Simulation summary

Within PBEsol, ordered Mg₀.₅Zn₀.₅TiO₃ (Cm, monoclinic) is found to have a ρ_calc of 4.064 g/cc, a mean nearest-neighbour (NN) spacing of 1.854 Å, an a-axis lattice constant of 12.79 Å, a lattice constant b of 3.167 Å, a lattice constant c of 5.802 Å and a conventional-cell β of 101.9 deg.
SnCdS₂ (P4/mmm, tetragonal) was studied in PBEsol, where its volume per atom equals 21.4 Å^3/atom.
Sr₂RhO₂S₂ (Imm2, orthorhombic) (uniaxially strained by -0.75% along [001]) was studied in PBE, where its volume per atom equals 18.6 Å^3/atom.
Within MACE-MPA-0 (machine-learned potential), ordered Hf₀.₅Ti₀.₅O₂ (Pc, monoclinic) is found to have a formation enthalpy of -3.45 eV per atom. When HfTiO4 (orthorhombic alpha-PbO2 type, disordered, Pbcn) is measured, the formation enthalpy is -2034 kJ/mol (powder, 298 K, oxide-melt solution calorimetry with tabulated oxide enthalpies).
ZrTiO4 (I-4m2) (-3% biaxial strain in the (001) plane) was studied in PBEsol, where its out-of-plane strain ε_⊥ for the (001) orientation equals 4.436 %.
K₂PbSnF₆ (P4/mmm, tetragonal) was studied in PBEsol, where its formation enthalpy equals -2.39 eV per atom.
Within PBEsol, Ag₂CO₃ (C2/m, monoclinic) is found to have a volume per atom of 12.6 Å^3/atom. In the lab, Ag2CO3 (P21/m) shows a volume of 12.57 Å³/atom (diffraction).
Sn₆S (P-31c, trigonal) was studied in rev-vdW-DF2, where its ρ_calc equals 6.723 g/cc, its mean nearest-neighbour (NN) spacing equals 2.867 Å, its a-axis lattice constant equals 6.292 Å, its lattice constant c equals 10.73 Å and its ⟨d_NN⟩ (S site, 6-fold coordination) equals 2.867 Å.
Co2InNi (Cmmm) was studied in PBEsol, where its volume per atom equals 12.6 Å^3/atom.
MgCd₂ (C2/m, monoclinic) was studied in PBEsol, where its N(E) within ~0.2 eV of E_F equals 0.280 states/eV per atom.
RhAl₃ (Pm-3m, cubic) (uniaxially strained by -2% along [111]) was studied in PBEsol, where its a-axis lattice constant equals 3.843 Å, its ρ_calc equals 5.381 g/cc, its mean nearest-neighbour (NN) spacing equals 2.693 Å, its distance from rhodium to the closest atom in its first coordination shell equals 2.693 Å, its maximum distance from Rh to its first-shell neighbors equals 2.741 Å and its mean transverse strain ε_trans equals 0.653 %.
Within MACE-MPA-0 (machine-learned potential), Ba₂ScTaO₆ (P4/mmm, tetragonal) is found to have a volume per atom of 14.5 Å^3/atom.
Within RPBE, ordered Mg₀.₅Zn₀.₅Cl₂ (Cmmm, orthorhombic) (remark: without LO-TO splitting) is found to have a top zone-centre optical mode of 332 cm^-1.
3R-NbS₂ was studied in PBE+D3(BJ), where its volume per atom equals 18.5 Å^3/atom.
Rb₂Cu₃VF₁₀ (C2/m, monoclinic) was studied in PBE+U, where its formation enthalpy equals -2.46 eV per atom.
Within r2SCAN+rVV10, RuCu₉Al₂ (P-3m1, trigonal) (under 10 GPa) is found to have a N(E) within ~0.4 eV of E_F of 0.435 states/eV per atom.